DFT results

When BaY2Hg4 (Immm) is calculated with SevenNet-l3i5 (machine-learned potential) (remark: without LO-TO splitting), the highest-frequency Γ mode without LO–TO splitting is 117 cm-1. We ran AM05 on Rb2CoF6 (rubidium cobalt fluoride) (Fm-3m, no. 225) (-1.2% uniaxial strain along [001]) and found that its magnetic moment is 0.11 μ_B/atom. We ran MACE-MPA-0 (machine-learned potential) on Ru8Ga (I4/mmm) and found that its ΔHf is 0.04 eV per atom. We ran optB86b-vdW on the Ti-Co compound TiCo5 (F-43m, no. 216) (on the lattice of HfCo5) (remark: doubtful) and found that its N(E) within ~0.2 eV of EF is 1.312 states/eV per atom, its electron spin polarization in an energy window around EF is -73.04 % and its maximum local spin moment is 1.686 μ_B. We ran MS-B86bl on AgNi2AsO6 (R3, no. 146) (spins ferromagnetic) and found that its calculated Eg is 0.27 eV. We ran DFT-PBEsol on TaRh5 (Cmmm) and found that its V/N is 14.0 Å^3/atom. When C11H13ClN2O (P-1, no. 2) is calculated with HSE06+D3, the calculated lowest direct band-gap energy E_dir is 4.169 eV. When c-Hf3N4 (-1.5% biaxial strain in the (110) plane) is calculated with DFT-HSE06, the V/N is 10.5 Å^3/atom. When unstrained Hf3N4 (I-43d) is measured, the volume is 10.75 Å³/atom (diffraction).